Calculated properties

HSE06+D3 run on Hf3Si2 (P4/mbm) finished: lattice constant a = 6.924 Å, lattice constant c = 3.613 Å [experiment: a = 6.988, c = 3.675 Å (X-ray diffraction)]
r²SCANh run on LaVO4 (P2_1/c, #14) finished: lattice constant a = 6.712 Å, lattice constant b = 7.276 Å, lattice constant c = 8.387 Å, cell angle β = 125.73 degrees [experiment: b = 7.283 Å (powder XRD at ambient pressure, on the paper's own axes)]
r²SCAN with independent particles and HSE06's gap, at 589 nm run on CaV2O6 (C2/m, #12), r2SCAN-optimized structure finished: refractive index = 2.05, birefringence = 0.120
r²SCAN+rVV10, corrected for spin-orbit coupling run on Tl4Nb2S11 (P-1, #2) finished: calculated band gap = 1.3 eV
B3LYP run on Cs2W3O9(TeO3) (P6_3, #173) finished: calculated band gap = 4.5 eV
PBE0 run on orthorhombic YFeO3 (Pnma, #62) finished: spin moment of Fe = 3.98 μB
r2SCAN run on ferroelectric LiNbO3 (R3c) finished: isotropic shear modulus = 67.9 GPa, isotropic Young's modulus = 171 GPa, isotropic Poisson's ratio = 0.259, elastic constant C11 = 210 GPa, elastic constant C12 = 63.9 GPa, elastic constant C13 = 69.9 GPa [experiment: shear modulus = 66.2 GPa (trigonal, single crystal, 293 K, Hill average of single-crystal constants, adiabatic, resonance), Young's modulus = 170 GPa, Poisson's ratio = 0.25, C11 = 203 GPa (single crystal, constant field), C12 = 54 GPa (single crystal, constant electric field), C13 = 75 GPa (single crystal)]
vdW-DF-cx run on spinel LiTi2O4 finished: magnetic moment = 0.0 μB/atom
r²SCANh run on hcp Cd finished: lattice constant a = 2.985 Å, lattice constant c = 5.621 Å [experiment: a = 2.979, c = 5.618 Å (HCP)]
r²SCAN+D3 run on AgBiP2S6 (P-1, #2) finished: lattice constant a = 6.396 Å, lattice constant b = 7.152 Å, lattice constant c = 9.583 Å, cell angle α = 92.28 degrees, cell angle β = 91.16 degrees, cell angle γ = 94.98 degrees [experiment: a = 6.383, b = 7.144, c = 9.537 Å (single crystal, 298 K, single-crystal X-ray diffraction, on the paper's own axes)]
revTPSS run on rock-salt YbTe finished: TO phonon at Γ = 128 cm⁻¹ [experiment: zone-centre TO phonon = 98 cm⁻¹ (IR)]
HSE06 run on BiCu3S3 (P212121) finished: calculated band gap = 1.8 eV [experiment: optical gap = 1.2 eV (direct forbidden Tauc fit, optical absorption)]
HSEsol run on Cr2(SO4)3 (R-3, #148) finished: spin moment of Cr = 2.41 μB
HSE06+D3 run on theta-CuAl2 finished: formation energy = -0.1 eV/atom [experiment: formation enthalpy = -40.2 kJ/mol, or -0.139 eV/atom (θ)]
r²SCAN, corrected for spin-orbit coupling run on Tl2SeO4 (Pnma) finished: formation energy = -0.9 eV/atom [experiment: formation enthalpy = -151 kcal/mol (298 K)]
vdW-DF3-opt2 run on Tl2Hg3S4 (C2/c) finished: lattice constant a = 11.616 Å, lattice constant b = 6.754 Å, lattice constant c = 13.116 Å, cell angle β = 115.03 degrees